According to HSE06, Pd substituting for Te in TeO3 (space group R-3c) (1 in 8) has a calculated widest gap in the density of states around EF of 1.544 eV, a calculated E_LUMO − E_HOMO of 0.407 eV, a M_tot per cell of 2 μB and a maximum local spin moment of 0.340 μB. When undoped TeO3 (VF3-type rhombohedral (phase I, beta-TeO3), R-3c) is measured, the band gap is 3.25 eV (powder).
At the B1WC level, a Pd dopant on a Si site (Pd_Si) in monoclinic Si2CN4 (space group Pc) (1 in 8) shows a calculated widest gap in the density of states around EF of 2.456 eV and a calculated E_LUMO − E_HOMO of 1.369 eV.
At the GW (G0W0 from r2SCAN) level, neutral Li on the Br site (Li_Br) in trigonal PdLi2Br6 (space group P-31m) (27-atom cell) (remark: doubtful) shows a calculated widest gap in the density of states around EF of 1.715 eV.
At the HISS level, neutral Ga on the Al site (Ga_Al) (next to 2 As and 2 P) in monoclinic Al2Ga2P3As (space group Pm) (32-atom cell) shows a calculated widest gap in the density of states around EF of 2.351 eV and a calculated E_LUMO − E_HOMO of 2.351 eV.
At the GW (G0W0 from r2SCAN) level, In substituting for B in w-BN (space group P63mc) (1 in 36) shows a calculated widest gap in the density of states around EF of 6.429 eV and a calculated E_LUMO − E_HOMO of 6.429 eV. In the lab, undoped BN (phase not stated) shows a band gap of 6.0 eV (indirect).
At the B3LYP level, SnPtO4 (space group P2/m) (remark: doubtful) shows a calculated widest gap in the density of states around EF of 1.554 eV and a calculated E_LUMO − E_HOMO of 1.554 eV.
At the HSE12s level, Pb6SnS3Se4 (space group P1) shows a calculated widest gap in the density of states around EF of 0.374 eV and a calculated E_LUMO − E_HOMO of 0.374 eV.
According to LDA, Ca substituting for Zn in rock-salt ZnO (space group Fm-3m) (1 in 27) has a calculated widest gap in the density of states around EF of 0.920 eV and a calculated E_LUMO − E_HOMO of 0.920 eV. As measured, undoped ZnO (phase not stated) has a band gap of 3.25 eV (nominal ZnOx contact layer).
At the LDA level, neutral vanadium on the Bi site (site 2 of 2) in triclinic V2Bi4O11 (space group P-1) (34-atom cell) (remark: doubtful) shows a calculated widest gap in the density of states around EF of 1.687 eV.
At the r2SCAN+rVV10 level, Ca5MnSe6 (space group C2/m) shows a calculated widest gap in the density of states around EF of 2.073 eV and a calculated E_LUMO − E_HOMO of 2.073 eV.
At the HSE06+D3(BJ) level, Zn substituting for In (site 2 of 2) in epsilon-InSe (space group P-6m2) (1 in 16) shows a calculated widest gap in the density of states around EF of 0.771 eV and a calculated E_LUMO − E_HOMO of 0.000 eV. As measured, undoped InSe (P-6m2) has a band gap of 1.31 eV (4 K, near-band-edge photoluminescence peak).
According to r²SCAN, neutral Pb on the Ca site (Pb_Ca) in tetragonal Ti2PbCaO6 (space group P4mm) (40-atom cell) has a calculated widest gap in the density of states around EF of 2.357 eV and a calculated E_LUMO − E_HOMO of 2.357 eV.